[GGA-PBE] RuCoNiPt2Al5 (#38): mean interatomic distance between platinum and its 14 nearest neighbouring atoms = 2.775 angstrom
[r²SCAN+D3(BJ)] Hf3SSe2Te3 (#156): electronic DOS in a window of about ±0.4 eV centered on the Fermi energy = 0.201 states/eV per atom
[GGA-PBE] MoS2, iron atom occupying a molybdenum lattice site (Fe_{Mo}) in a sheet, 1/12 substitution (remark: doubtful: it includes the strain energy of another functional's geometry): energy of substitution = 3.22 eV
[PET-MAD-S 1.6 (machine-learned potential)] CaMg3F8 (#221): mean atomic volume = 10.8 Å3/atom
[HSEsol] AlInSb2 (P-4m2) (remark: doubtful: it includes the strain energy of another functional's geometry): ΔH_mix relative to InSb (F-43m) and AlSb (F-43m) = 5.770 meV atom⁻¹
[HSE06@PBE] Bi3SbSe2Te4 (#6), 2D form, 2L (remark: doubtful): CBM depth below vacuum = 4.29 eV
[GGA-PBEsol] RuCoSi2(100) surface (#4), film thickness 9.1 Å: specific surface energy = 2.67 J/m²
[LDA] 2H-WSSe (P63mc), Br substituting for Se, 1 in 8: computed largest gap near E_F = 0.440 eV, computed E_gap (HOMO-LUMO) = 0.000 eV [experiment: WSSe (P3m1): optical gap 1.9 eV (film, 1 layer, 0 K, photoluminescence)]